DFT results

Formula, Space group, System, observed, Method, Remark, Result
BaHfC2, R3m, -, -, PBEsol, -, average Fermi velocity 1.999 10⁵ m/s
TaNbRu2, P4/mmm, -, -, PBEsol, doubtful, average Fermi velocity 3.848 10⁵ m/s
L12 Ag3In, -, under an applied pressure of 20 GPa, -, PBE, -, average Fermi velocity 13.04 10⁵ m/s
Ni2SiGe, P4/mmm, -, -, r²SCAN, doubtful, average Fermi velocity 5.756 10⁵ m/s
ZrN, P63/mmc, "-3% uniaxial strain along [1-100], other dimensions held", -, PBE, doubtful, average Fermi velocity 4.708 10⁵ m/s
metallic silver, -, -, "shear modulus 28 GPa (fcc), Young's modulus 75 GPa (fcc), C11 124 GPa (single crystal, 300 K), C12 90.7 GPa (fcc, single crystal, 298 K, adiabatic), C44 46 GPa (single crystal, 300 K)", PBE, -, average Fermi velocity 13.88 10⁵ m/s; Hill shear modulus 27.63 GPa; Young's modulus (Voigt–Reuss–Hill average) 75.34 GPa; elastic stiffness constant C11 111.9 GPa; elastic stiffness constant C12 82.13 GPa; elastic stiffness constant C44 41.79 GPa
Ge3C, R3m, -, -, LDA, doubtful, average Fermi velocity 4.650 10⁵ m/s
ZrS2, Fm-3m, -, -, LDA (VWN), -, average Fermi velocity 3.471 10⁵ m/s
Ag2Hg, P6/mmm, at the lattice parameters of Ag2Bi, -, PW91, doubtful, average Fermi velocity 10.07 10⁵ m/s
AuSiAs, F-43m, -, -, PBEsol, doubtful, average Fermi velocity 5.643 10⁵ m/s
ZrHfSi2, Pmmm, at the lattice parameters of ZrTiSi2, -, RPBE, -, average Fermi velocity 5.131 10⁵ m/s
Cu3Au-type Ag3Au, -, at the lattice parameters of Ag3In, -, PBE, doubtful, average Fermi velocity 10.51 10⁵ m/s
beta-cobalt monoaluminide, -, -, -, revTPSS, doubtful, average Fermi velocity 2.932 10⁵ m/s
niobium monophosphide, P6_3/mmc, initial structure: NiAs type, -, PBE, doubtful, average Fermi velocity 3.055 10⁵ m/s
AISe, P3m1, -, -, RPBE, doubtful, average Fermi velocity 1.949 10⁵ m/s
PdCoO2 delafossite, -, -1.5% uniaxial strain parallel to [1-100], -, PBEsol, -, "average Fermi velocity 5.215 10⁵ m/s; E_strain 1.883 meV atom⁻¹; σ (uniaxial, tension positive) -3.837 GPa"
DySnPBr, R3m, -, -, rVV10, -, average Fermi velocity 1.170 10⁵ m/s; largest local spin magnetic moment μ_spin 4.338 μ_B
RuCoAl2, Fm-3m, -, -, r²SCAN, -, average Fermi velocity 5.998 10⁵ m/s
HgSnSeTe, R3m, -, -, PBEsol, doubtful, average Fermi velocity 8.062 10⁵ m/s
simple cubic elemental antimony, -, -, -, SCAN, -, average Fermi velocity 16.26 10⁵ m/s